Task: estimate the r2SCAN, with independent particles result for ScOs3C (Pm-3m).
Answer: k_film(365 nm) 3.92 and film refractive index at 365 nm 4.54

Q: What does r²SCAN give for the (10-14) surface plane of Rb2WO3(TeO3) (R3m)?
A: The surface energy γ is 0.32 J m⁻².

Task: estimate the r2SCAN+rVV10 result for the (22-1) Mg3TeSe2 surface (Cc).
Answer: surface energy γ 0.69 J m⁻²

In experiments on SiO2 (P42/mnm), the optical gap is 8.75 eV (single crystal, 290 K, optical absorption threshold).
Q: What does HSE06 give for moganite (SiO2) (C2/c)?
A: The calculated lowest direct bandgap is 7.96 eV.

Task: estimate the r²SCAN result for Ti3Mo3Si2 (R32).
Answer: enthalpy of formation -0.50 eV/atom

Task: estimate the r²SCAN result for CaDy3Ni6P6O2 (Pmma).
Answer: bulk modulus B 125 GPa

Q: What does r²SCAN give for AgNi4F12 (Pnnn)?
A: The enthalpy of formation is -1.92 eV/atom.

Task: estimate the Boltzmann equation in PET-MAD, on a structure that the potential relaxed and DFT didn't result for beryllium chloride (P42/nmc) (temperature: 300).
Answer: wave-like tunneling fraction of κL at 300 K from the Boltzmann transport equation with a machine learning potential 3.00 %, relative contribution of four-phonon processes to the scattering of heat-carrying modes at 300 K, from the Boltzmann transport equation with a machine-learned potential 7.0 %, MLIP-BTE mean free path Λ50 at 50% thermal conductivity accumulation at 300 K 25.8 nm, phonon thermal conductivity along a at 300 K from the BTE with MLIP force constants 28.42 W/m-K, lattice thermal conductivity along the b axis at 300 K from the Boltzmann transport equation with a machine-learning potential 28.42 W/m-K and c-axis lattice thermal conductivity at 300 K from the Boltzmann transport equation with a machine-learned potential 0.51 W/m-K